BiAlTeO6 (P-31c) by HSE06 hybrid DFT -> calculated least direct gap 4.11 eV, calculated band gap with spin-orbit coupling 3.33 eV, density 6.84 g/cm³, energy above competing phases -29 meV/atom
Ba2InGaO5 (#74) by HSE06 hybrid DFT -> calculated least direct gap 2.91 eV
xenotime terbium orthophosphate by HSE06 hybrid DFT (remark: 4f levels left out) -> calculated least direct gap 7.98 eV, calculated band gap with spin-orbit coupling 7.86 eV
PbCuO2 (#74) by r2SCAN meta-GGA -> calculated least direct gap 1.17 eV
InAlSe3 (P61) by HSE06 hybrid DFT -> calculated least direct gap 2.71 eV, calculated band gap with spin-orbit coupling 2.56 eV, density 4.58 g/cm³, energy above competing phases -7 meV/atom
CaC2O2N2 (R3c) by HSE06 hybrid DFT -> calculated least direct gap 5.15 eV
CdBeTe2 (#33) by HSE06 hybrid DFT -> calculated least direct gap 2.73 eV
tetragonal lanthanum fluoride selenide by HSE06 hybrid DFT -> calculated least direct gap 1.99 eV, calculated band gap with spin-orbit coupling 1.82 eV [observed: band gap 2.3 eV (powder, diffuse reflectance), band gap 2.2 eV]
Sr4HfSn5O16 (#8) by r²SCANh -> calculated least direct gap 3.69 eV, calculated band gap with spin-orbit coupling 3.59 eV, density 5.71 g/cm³, energy above competing phases 156 meV/atom
Ruddlesden–Popper Ba3Zr2O7 by HSE06 hybrid DFT -> calculated least direct gap 4.86 eV, calculated band gap with spin-orbit coupling 4.70 eV
Cs2SrI4 (#139) by HSE06 hybrid DFT -> calculated least direct gap 4.78 eV
malayaite (CaSnSiO5) by HSE06 hybrid DFT -> calculated least direct gap 5.43 eV
YbAG (#230) by HSE06+D3 -> calculated least direct gap 5.18 eV, calculated band gap with spin-orbit coupling 4.89 eV, density 6.80 g/cm³, energy above competing phases -8 meV/atom [observed: density 6.62 g/cm³ (garnet)]
Zn2HfO4 (#12) by HSE06 hybrid DFT -> calculated least direct gap 4.55 eV, calculated band gap with spin-orbit coupling 4.53 eV, density 6.86 g/cm³, energy above competing phases 56 meV/atom
BiBO3 (P21/c) by HSE06+D3 -> calculated least direct gap 4.47 eV, calculated band gap with spin-orbit coupling 3.99 eV, density 6.94 g/cm³, energy above competing phases 16 meV/atom
Na2HgSe2 (#139) by HSE06 hybrid DFT -> calculated least direct gap 2.36 eV
Ba3Sr2Ta4O15 (P-3m1) by HSE06 hybrid DFT -> calculated least direct gap 4.47 eV
Ag2HgO2 (#96) by r2SCAN meta-GGA -> calculated least direct gap 0.69 eV
Lu6WO12 (#148) by HSE06 hybrid DFT -> calculated least direct gap 4.41 eV, calculated band gap with spin-orbit coupling 4.23 eV
Sc2IrO6 (#150) by r2SCAN meta-GGA -> calculated least direct gap 0.94 eV
ditellurium pentoxide (#4) by HSE06 hybrid DFT -> calculated least direct gap 3.37 eV, calculated band gap with spin-orbit coupling 3.16 eV
Na2SnSe3 (Cc) by HSE06 hybrid DFT -> calculated least direct gap 2.10 eV, calculated band gap with spin-orbit coupling 2.06 eV
MgGe2B2O8 (P-1) by HSE06 hybrid DFT -> calculated least direct gap 5.17 eV
germanium diarsenide (#55) by r²SCAN+D4 -> calculated least direct gap 1.08 eV [observed: band gap 1.06 eV]